| Crystal | Space group | Case | Method | Remark | Result | experiment |
|---|---|---|---|---|---|---|
| rutile-type osmium dioxide | - | - | PBEsol | - | D(E) averaged from about 0.2 eV below to about 0.2 eV above EF 0.483 states/eV per atom; Hill shear modulus 94.27 GPa; Young's modulus (Voigt–Reuss–Hill average) 257.1 GPa; elastic tensor component C11 332.5 GPa; elastic tensor component C12 298.8 GPa; elastic tensor component C13 240.8 GPa | - |
| wurtzite InN | P63mc | -2.4% biaxial strain in the (0001) plane | HSE06+D3(BJ) | - | calculated E_gap 0.70 eV | unstrained InN (P63mc): band gap = 0.7 eV (approximate) |
| trigonal TaTiMo | P3m1 | - | AM05 | doubtful | average vF 3.227 10⁵ m/s | - |
| hcp hafnium | P6₃/mmc | under +2.25% shear between [11̄00] and [112̄0] | PET-OMat-S (machine-learned potential) | - | elastic strain energy 2.117 meV atom⁻¹; τ_shear 1.349 GPa | - |
| LiCd2P2 | I4/mmm | on the lattice of LiCu2P2 | r2SCAN+rVV10 | - | D(E) averaged from about 0.2 eV below to about 0.2 eV above EF 0.331 states/eV per atom | - |
| fcc calcium | - | - | PBE | - | polycrystalline Poisson's ratio ν (Hill average) 0.295; polycrystalline longitudinal sound velocity 4.242 km s⁻¹; speed of sound (shear waves, polycrystal) 2.288 km s⁻¹; Debye temperature from elastic constants 218.4 K | Poisson's ratio = 0.31 (fcc, polycrystal, derived from measured elastic moduli), longitudinal speed of sound = 4180 m/s (α (Cu type, fcc)), transverse speed of sound = 2.49 km/s, Debye temperature = 230 K (fcc) |
| trigonal ordered Mg₀.₅Cd₀.₅Se | P3m1 | - | PBEsol | - | average volume per atom 27.2 Å3/atom | - |
| rhombohedral cadmium metastannate | - | - | LDA | - | average volume per atom 12.6 Å3/atom | - |
| ScAuGe | P63mc | - | SCAN | - | calculated E_gap 0.00 eV | - |
| trigonal BaPb₂As₂ | P3̄m1 | - | PBEsol | - | bulk modulus 37 GPa | - |
| α-Zr₂N₂S | - | biaxial ε∥ = -1%, (0001) plane | LDA | - | calculated direct band gap 1.621 eV | - |
| C | Fd-3m | - | GW (G₀W₀@PBEsol) | - | calculated E_gap 5.41 eV | band gap = 5.45 eV (diamond, undoped) |
| body-centered cubic potassium metal | - | at 6 GPa | r2SCAN+rVV10 | - | average volume per atom 41.9 Å3/atom | K (Im-3m) at ambient pressure: volume = 75.62 Å³/atom (diffraction) |
| alpha-quartz silicon dioxide | - | biaxial ε∥ = +3%, (0001) plane | PBE+D3 | - | average volume per atom 12.7 Å3/atom | unstrained SiO2 (P3221): volume = 12.56 Å³/atom (298 K, diffraction) |
| wurtzite ZnS | P63mc | +3% biaxial strain in the (0001) plane, other dimensions held | HSE06 | - | calculated direct band gap 3.271 eV | unstrained ZnS (2H, P63mc): band gap = 3.91 eV (2 K, gap at Gamma) |
| tetragonal ZrGeSb | P4/nmm | - | PBEsol | - | average volume per atom 20.6 Å3/atom | - |
| cadmium telluride | - | biaxial ε∥ = -2%, (001) plane | PBEsol | - | polycrystalline longitudinal sound velocity 3.247 km s⁻¹; speed of sound (shear waves, polycrystal) 1.522 km s⁻¹; Debye temperature from elastic constants 157.9 K | unstrained CdTe (sphalerite, F-43m): Debye temperature = 164 K (0 K); unstrained CdTe (zincblende, F-43m): longitudinal speed of sound = 3.35 km/s, transverse speed of sound = 1.7 km/s (300 K) |
| rhombohedral ordered In₀.₅Ga₀.₅N | R3m | - | PBEsol | - | mass per unit volume 6.582 g/cm^3; mean nearest-neighbour distance 1.992 Å; a 3.350 Å; lattice constant c 16.55 Å; mean distance d_avg of the 4 nearest atoms from the Ga site 1.998 Å | - |
| orthorhombic TiMoN₂ | Imm2 | biaxial ε∥ = -2.4%, (001) plane | r²SCAN | - | maximum first-shell bond length around titanium 2.156 Å; strain along the (001) plane normal 1.150 % | - |
| Al2BP3 | I-4m2 | -1% uniaxial strain along [100] | PBEsol | - | lattice constant c 16.06 Å; mass per unit volume 2.547 g/cm^3; mean nearest-neighbour distance 2.194 Å; smallest first-neighbour distance of boron 2.075 Å; maximum first-shell bond length around boron 2.089 Å; ⟨ε⊥⟩ 0.203 % | - |
| zinc-blende cadmium(II) sulfide | F4̄3m | - | PBE | - | average volume per atom 26.1 Å3/atom | volume = 24.81 Å³/atom (diffraction) |
| HfSiC2 | P3m1 | +3% uniaxial strain along [1-100] | rSCAN | doubtful | hole eff. mass (directional harmonic avg.) 0.945 m₀ | - |
| AlB2-type zirconium diboride | - | biaxial ε∥ = -1.6%, (112̄0) plane | PET-OMat-S (machine-learned potential) | - | average volume per atom 10.0 Å3/atom | unstrained ZrB2 (P6/mmm): volume = 10.18 Å³/atom (diffraction) |
| tetragonal YTiSn | P4/nmm | - | LDA | doubtful: the average over energy may be far from the value at the Fermi level itself, and can even change the other way | D(E) averaged from about 0.2 eV below to about 0.2 eV above EF 1.098 states/eV per atom | - |